Calculated properties

trigonal PtS<sub>2</sub> (P-3m1), isolated sheet, thickness of 3 layers by LDA (VWN) → reciprocal of the direction-averaged inverse hole effective mass 1.048 mₑ
tetragonal SiO<sub>2</sub> (I-4), (110) surface, 12.5-Å-thick slab by PBE → surface energy σ 1.6 J/m^2; vs experiment: SiO2 (amorphous): mean surface energy = 0.26 J/m² (296 K, total surface energy, anhydrous, heat of solution)
zinc-blende ZnS (F-43m) by PET-OMAD-S (machine-learned potential) → mean atomic volume 19 Å³/atom; vs experiment: volume = 19.78 Å³/atom (diffraction)
cubic BN (F-43m), (110) surface, 11.5-Å-thick slab by HSE06@PBE → calculated energy gap 4.0 eV; vs experiment: bulk BN (cubic, F-43m): band gap = 6.4 eV
tetragonal Sn<sub>2</sub>SeS (P4/mmm) by PBE+D2 (remark: doubtful: it includes the strain energy of another functional's geometry) → energy relative to the composition-weighted average of SnSe and SnS in their Fm-3m forms 15.14 meV/atom
hexagonal ZrTiN<sub>2</sub> (P-6m2), (11-20) surface, 9.2-Å-thick slab by PBE → average nearest-neighbor distance 2.097 Å, separation of the film's two opposite outermost atomic planes 7.788 Å, smallest interatomic separation 1.973 Å
Ga2Se3 (P6122), (0001) surface, 9.6 Å film by PBEsol → electron affinity 4.6 eV
ZrMoN2 (P-6m2), (11-20) surface, 8.8 Å film by PBEsol → average nearest-neighbor distance 2.107 Å, separation of the film's two opposite outermost atomic planes 7.585 Å, smallest interatomic separation 1.989 Å
HfNI (R-3m), sheet, 2 layers by HSE03 → calculated energy gap 1.6 eV
Ga4SeS3 (Cm), sheet, 2 layers by r2SCAN+D3(BJ) (remark: doubtful) → electron affinity 3.7 eV
orthorhombic Hf<sub>3</sub>Zr<sub>2</sub>N<sub>5</sub> (Immm), (010) surface, 9.0-Å-thick slab by LDA → workfunction 2.2 eV
InGa5As6 (Cm), Fe substituting for Ga (site 4 of 5), 20% Fe by LDA → net μ<sub>spin</sub> per cell 3.064 Bohr magnetons, maximum site-projected spin moment 2.491 Bohr magnetons
orthorhombic WMoO<sub>4</sub> (Cmmm), (100) surface, 7.0-Å-thick slab by PBEsol → calculated energy gap 0.0 eV
WMoSTe3 (P3m1), neutral Te vacancy (site 3 of 3), 24-atom cell, from the pure elements by rVV10 → E<sub>form</sub> 2.5 eV
rhombohedral In<sub>2</sub>TeSe (R3m), isolated sheet, 1-layer by PBE+D4 (remark: doubtful: it includes the strain energy of another functional's geometry) → heat of formation -0.3 eV per atom
trigonal Te (P3<sub>1</sub>21), As<sub>Te</sub> center, 1/27 substitution by PBE+D3(BJ) → a-axis length 4.390 Å, cell parameter along the c axis 5.731 Å, average nearest-neighbor distance at the 2-coordinate dopant site 2.710 Å, lattice volume change on a per-atom basis -2.104 %
orthorhombic Hf<sub>2</sub>TaC<sub>3</sub> (Immm), (010) surface, 9.1-Å-thick slab by PBEsol → calculated energy gap 0.0 eV
rhombohedral Si<sub>4</sub>GeSn<sub>3</sub> (R3m), Al<sub>Si</sub> center (site 3 of 4), doped with 25% aluminum by MS2 → electronic DOS in a window of about ±0.4 eV centered on the Fermi energy 0.191 states/eV per atom
CdZn3S4 (P3m1), neutral S interstitial, 32-atom cell by PBE0 → calculated largest spacing between adjacent energy levels near the Fermi level 3.232 eV, calculated electronic gap between occupied and empty levels 3.232 eV; vs experiment: Cd0.25Zn0.75S (alloy, P63mc): band gap = 3.2 eV (film, optical absorption)
orthorhombic InAl<sub>2</sub>P<sub>2</sub>As (Imm2) by PBEsol → lowest zone-center optical phonon frequency (negative if imaginary) 76.64 cm⁻¹
monoclinic Cd<sub>2</sub>BiSbGa<sub>2</sub>S<sub>8</sub> (C2) by PBE (remark: doubtful: the cell and its end members may not have kept one structure) → energy relative to the composition-weighted average of CdBiGaS<sub>4</sub> and CdSbGaS<sub>4</sub> in their I-4 forms 0.442 meV/atom
hexagonal PaPt<sub>3</sub> (P6<sub>3</sub>/mmc), Hf<sub>Pa</sub> center, 1/6 substitution by PBEsol → electronic DOS in a window of about ±0.4 eV centered on the Fermi energy 0.503 states/eV per atom
Hf2CN (R-3m) by PBEsol → a-axis length 3.224 Å, cell parameter along the c axis 15.79 Å
trigonal CaZn<sub>2</sub>Sb<sub>2</sub> (P-3m1), (10-11) surface, 10.4-Å-thick slab by r²SCAN → calculated smallest direct gap 1.018 eV; vs experiment: bulk CaZn2Sb2 (P-3m1): band gap = 0.26 eV (polycrystal, thermal gap from the Seebeck maximum)
InGaSb2 (P3m1), (11-20) surface, 8.9 Å film by PET-OMat-S (machine-learned potential) → surface energy σ 0.3 J/m^2
rhombohedral Li<sub>2</sub>TaNbO<sub>6</sub> (R3), V<sub>Li</sub><sup>0</sup> center (site 1 of 2), 40-atom supercell by PBE → net μ<sub>spin</sub> per cell 1 Bohr magnetons, maximum site-projected spin moment 0.106 Bohr magnetons
tetragonal ZrCuSi<sub>2</sub> (P4/nmm), (100) surface, 7.4-Å-thick slab by PBEsol → electronic DOS in a window of about ±0.2 eV centered on the Fermi energy 0.546 states/eV per atom
InGa2Al5N8 (P-42m), neutral In-on-Al antisite (site 2 of 2), 32-atom cell, from the pure elements by PBE → E<sub>form</sub> 3.7 eV
monoclinic In<sub>2</sub>GaAsP<sub>2</sub> (Cc), (010) surface, 18.5-Å-thick slab by PBEsol → surface energy σ 0.7 J/m^2
cubic AlN (Fm-3m) by r²SCAN → calculated largest spacing between adjacent energy levels near the Fermi level 5.425 eV, calculated electronic gap between occupied and empty levels 5.425 eV; vs experiment: AlN (phase not stated): band gap = 6.0 eV (gate dielectric)
cubic Si<sub>3</sub>Ge<sub>5</sub> (P-43m) by Tersoff (force field) → mean atomic volume 22 Å³/atom
MgCd5O6 (Cm) by PBE → calculated energy gap 0.2 eV